DFT results

Within r²SCAN, Ir2Pt in Cmcm is found to have an atomic volume of 14.6 Å3/atom. Within r²SCAN, Sc2Si3 in Fdd2 is found to have an atomic volume of 16.5 Å3/atom. Within r²SCAN, TiNb4Ge3 in I4/mcm is found to have an atomic volume of 16.4 Å3/atom. Sn3S4Se2 in C2/m was studied in PET-MAD-S 1.6+D3(BJ) (machine-learned potential), where its atomic volume equals 24.0 Å3/atom. CrAlSe3 in Cmc21 was studied in r2SCAN+rVV10, where its atomic volume equals 22.4 Å3/atom. Within PBEsol, BeCu2Br4 in I-42m is found to have an atomic volume of 22.9 Å3/atom. Within PBEsol, HgZn2S3 in Fdd2 is found to have an atomic volume of 21.1 Å3/atom. Within HSE06, RbBaHgBi in F-43m is found to have an atomic volume of 39.6 Å3/atom. Within r²SCAN, VW3Ir4 in Imm2 is found to have an atomic volume of 14.7 Å3/atom. Within PBEsol, orthorhombic perovskite MgTiO3 in Pnma is found to have an atomic volume of 9.8 Å3/atom. As measured, MgTiO3 (R-3) has a volume of 10.25 Å³/atom (diffraction). In5GaAs2Sb4 in Cm was studied in PBEsol, where its atomic volume equals 31.4 Å3/atom. Fr2TeS2 in Cmc2_1 was studied in PET-MAD-S 1.6 (machine-learned potential), where its atomic volume equals 39.3 Å3/atom.